r2SCAN meta-GGA predicts that B2 NiMn (space group Pm-3m) (at 1.5 GPa) has a volume of 12.3 Å³ per atom. When NiMn (Pm-3m) at ambient pressure is measured, the volume is 13.23 Å³/atom (diffraction).

DFT (PBEsol) predicts that NbP (niobium phosphide) (space group Pnma) (+3.6% biaxial strain in the (100) plane) has a volume of 16.5 Å³ per atom.